First-principles data

When In$_2$GaTe$_3$ (P-3m1, No. 164) is calculated with r2SCAN+rVV10, the bulk modulus is 24 GPa. When wurtzite CuI (P63mc) is calculated with r2SCAN+rVV10, the bulk modulus is 47 GPa. Measurements on CuI (F-43m) find a bulk modulus of 36.6 GPa (powder, high-pressure neutron diffraction).